First-principles data

PBEsol gives Mg2HgS2Te (Cmc21) a mean atomic volume of 26.3 Å³/atom.

PET-OMAD-S+D3(BJ) (machine-learned potential) gives C3H9ClGe (P21/m) (under an applied pressure of 4 GPa) a mean atomic volume of 8.4 Å³/atom.

HSE06 predicts that Sc5SiSeS3 (Cm) (-2.4% biaxial strain in the (010) plane) has a mean atomic volume of 17.9 Å³/atom.

PBEsol predicts that U3ReO12 (Im-3m) has a mean atomic volume of 16.6 Å³/atom.

r2SCAN predicts that CsTaN2O8 (C2/m) has a mean atomic volume of 14.1 Å³/atom.

PET-MAD-S 1.6 (machine-learned potential) gives ZrNbW4Cr2N4 (I4mm) (-1.2% uniaxial strain along [001]) a mean atomic volume of 11.7 Å³/atom.

r2SCAN gives WTa6 (I4/mmm) a mean atomic volume of 17.8 Å³/atom.

PBEsol gives ordered NiVSi1.5Ge0.5 (P4mm) a mean atomic volume of 12.1 Å³/atom.

r2SCAN predicts that MgHg2S3 (Cc) (uniaxially strained by +2.4% along [010]) has a mean atomic volume of 25.0 Å³/atom.

HSE06 gives NaMoIn2F6 (P4/mmm) (ordered, space group P4/mmm, 67% unlike pairs) a mean atomic volume of 16.5 Å³/atom.

r2SCAN predicts that PdNiGe2 (P21/m) (under an applied pressure of 6 GPa) has a mean atomic volume of 14.2 Å³/atom.

HSE06 predicts that FeCoMn (Pnma) (uniaxially strained by -1% along [010]) has a mean atomic volume of 9.7 Å³/atom.

GFN1-xTB (tight binding) gives rock-salt InP (Fm-3m) a mean atomic volume of 20.1 Å³/atom. When InP (F-43m) is measured, the volume is 25.27 Å³/atom (diffraction).

r2SCAN gives Pt2Au3 (R-3m) (under an applied pressure of 2 GPa) a mean atomic volume of 16.4 Å³/atom.

MACE-MPA-0 (machine-learned potential) gives Fe2Pt3Mn2 (C2/m) (remark: not the ground state) a mean atomic volume of 14.2 Å³/atom.

LDA predicts that RbCuC2 (P4/mmm) has a mean atomic volume of 23.0 Å³/atom. Experimentally, RbCuC2 (P4/mmm) has a volume of 24.47 Å³/atom (diffraction).